compound & space group & system & theory & remark & result & observed \\
\hline
hexagonal diamond Si & P63/mmc & (10-10) surface, 10.0 Å film, hydrogen-capped & LDA & doubtful: it includes the strain energy of another functional's geometry & surface energy relative to the bulk and H2 molecules 0.011 J/m² & - \\
AlAsGa₂InP₃ & Pm, No. 6 & neutral As-site vacancy, 32 atoms per supercell, pure elements as reference & PBEsol & - & formation energy 2.6 eV & - \\
As₂In₆P₃Sb & P3m1, No. 156 & - & PBE & - & formation energy -0.2 eV/atom & - \\
Zr2Si & I4/mcm & (101) surface, 6.2 Å film & PBEsol & - & density of states within about 0.2 eV of the Fermi level 1.060 states/eV per atom & - \\
HfTaTe₄ & P2/m, No. 10 & ultrathin sheet, thickness 1 layer & r2SCAN+rVV10 & - & density of states within about 0.2 eV of the Fermi level 0.464 states/eV per atom & - \\
O₂Ti(010) slab & Pnma, No. 62 & 9.2 Å thin film & RPBE+U & - & electron affinity 3.4 eV & O2Ti (phase not stated): electron affinity = 3.9 eV \\
ordered Mg₀.₂₅Zn₀.₇₅O(112̄0) slab & R3m, No. 160 & 8.1 Å thin film & PBEsol & - & surface energy 1.1 J/m2 & - \\
CTe₂Ti₂ & I4/mmm, No. 139 & - & r2SCAN+rVV10 & - & density of states within about 0.2 eV of the Fermi level 0.721 states/eV per atom & - \\
NNbTa & P31m, No. 157 & neutral Ta-site vacancy, 27-atom simulation cell & r2SCAN & - & density of states within about 0.4 eV of the Fermi level 0.364 states/eV per atom & - \\
InGaAlP3 & Imm2 & (010) surface, 4.0 Å film & PBEsol & - & ionization potential 5.5 eV & - \\
NbO₅Ta & Pm, No. 6 & W incorporated on the Nb sublattice, substituted fraction x = 1/4 & AM05 & doubtful: it includes the strain energy of another functional's geometry & substitution energy 1.8 eV & - \\
O1-NiO2 & P-3m1 & neutral Ni vacancy, 27-atom cell & r2SCAN+rVV10 & - & calculated widest gap near the Fermi level 0.283 eV; calculated gap between filled and empty levels 0.000 eV & - \\
MgO₆TaV & Amm2, No. 38 & - & PBEsol & - & transverse speed of sound in a polycrystal 2.171 km/s; elastic Debye temperature 290.9 K & - \\
GaIn₃Se₂Te₂ & C2, No. 5 & - & HSE06 & - & calculated band gap 0.7 eV & - \\
In2PSb & R3m & (11-20) surface, 8.8 Å film & PET-MAD-S 1.6 (machine-learned potential) & - & surface energy 0.5 J/m2 & - \\
4H-S₂Sn & - & - & CHGNet 0.3.0+D3(BJ) (machine-learned potential) & - & volume 22 Å³/atom & - \\
ordered PbS₀.₅Se₀.₅ & - & ultrathin sheet & rSCAN & doubtful & electron affinity 2.8 eV & - \\
zinc-blende Si₀.₅Ge₀.₅ & - & Sb incorporated on the Si sublattice, substituted fraction x = 1/27 & r2SCAN & - & substitution energy 1.1 eV & - \\
B2 CoFe & Pm-3m & (110) surface, 4.0 Å film & PBEsol & - & mean distance to the nearest neighbour 2.333 Å; distance between the film's outermost nuclei 1.988 Å; shortest distance between two atoms 2.333 Å & - \\
CSi & Imm2, No. 44 & neutral Si-site vacancy, -3% biaxial strain in the (110) plane, 32-atom supercell & WC & doubtful & net spin moment of the cell 2 μB & - \\
Cr₂SbTe(112̄0) slab & P6̄m2, No. 187 & 4.0 Å thin film & HSE06 & - & largest spin moment on one atom 3.825 μB & - \\
1T-HfS2 & P-3m1 & Ti substituting for Hf, 1 in 9 & PBE+D3(BJ)-ATM & - & calculated widest gap near the Fermi level 0.659 eV; calculated gap between filled and empty levels 0.659 eV & undoped HfS2 (CdI2-type layered hexagonal, P-3m1): band gap = 2.01 eV (single crystal, 300 K, optical absorption) \\
MgN₂Sn & R3m, No. 160 & - & PET-OMAD-S (machine-learned potential) & - & volume 14 Å³/atom & - \\
NiP(010) slab & Pbca, No. 61 & 10.3 Å thin film & PBE & doubtful: it includes the strain energy of another functional's geometry & surface energy 0.9 J/m2 & - \\
CoFeP & P6̄2m, No. 189 & - & PET-OMat-S (machine-learned potential) & - & bulk modulus 214 GPa & - \\
PtSiZr(110) slab & F4̄3m, No. 216 & 4.3 Å thin film & LDA & doubtful: it includes the strain energy of another functional's geometry & surface energy 2.2 J/m2 & - \\
CaBr2 & - & sheet & PBE & - & ionization potential 7.6 eV & - \\
pyrite-type PdSe₂ & - & I incorporated on the Se sublattice, substituted fraction x = 1/16 & PBEsol & - & substitution energy 0.5 eV & - \\
Br₄Cl₂Rb₂Sn & I4/mmm, No. 139 & - & PBEsol & - & formation energy -1.4 eV/atom & - \\
Ag₂InSn & - & (010) surface slab, ~10 Å thick, indexed on the ordered crystal's axes, outermost In replaced by Au & PBEsol & doubtful & density of states within about 0.2 eV of the Fermi level 0.279 states/eV per atom & - \\
ordered Ta₀.₂₅Nb₀.₇₅O₂ & Cmmm, No. 65 & - & SevenNet-l3i5 (machine-learned potential) & - & volume 12 Å³/atom & - \\
KMo₃Te₃(0001) slab & P6₃/m, No. 176 & 6.8 Å thin film & PBEsol & - & surface energy 0.8 J/m2 & - \\